First-principles data

When LiBr (Fm-3m) is measured, the highest zone-centre phonon is 170 cm⁻¹ (film, far-infrared transmission). Within AM05, NaCl-type lithium bromide (remark: without LO-TO splitting) is found to have a highest zone-center phonon of 157 cm⁻¹.

Within GGA-PBEsol, Na6Si3OS8 (space group P21/c) is found to have a computed least direct gap of 3.46 eV.